compound  space group  case  method  remark  result  observed
Al2 Ga1 N1 P2  #44  -  PET-OMAD-S (machine-learned potential)  -  incompressibility 100 GPa  -
BaAuFeAs2  F222  -  PET-OMat-S (machine-learned potential)  -  formation enthalpy -0.42 eV atom⁻¹  -
KSnAs  P63mc  -  TPSS  doubtful: it includes the strain energy of another functional's geometry  formation enthalpy -0.42 eV atom⁻¹  -
Cr1 Ge3 Nb4  #140  -  GGA-PBE  -  cell volume per atom 16.2 Å3/atom  -
Al2 As1 In1 Sb2  #156  -  PET-OMat-S (machine-learned potential)  -  lowest ω_opt(Γ) (< 0 if imaginary) 40.85 cm^-1  -
ordered Hf0.75Zr0.25N  #12  -1% uniaxial strain along [001]  GGA-PBEsol  -  unit-cell parameter a 10.60 Å; unit cell dimension b 3.192 Å; lattice parameter c 5.466 Å; calculated density 12.44 g cm⁻³; mean nearest-neighbour (NN) spacing 2.234 Å; minimum distance from Hf to its nearest neighbors 2.225 Å  -
SrHfCu8Ge2  Cmmm  -  PET-OMAD-S (machine-learned potential)  -  polycrystalline shear modulus in the Voigt-Reuss-Hill approximation 49.17 GPa; VRH-averaged elastic modulus E 129.4 GPa  -
Ni  Im-3m  -  DFT-LDA  -  cell volume per atom 10.1 Å3/atom  Ni (Fm-3m): volume = 10.94 Å³/atom (293 K, diffraction)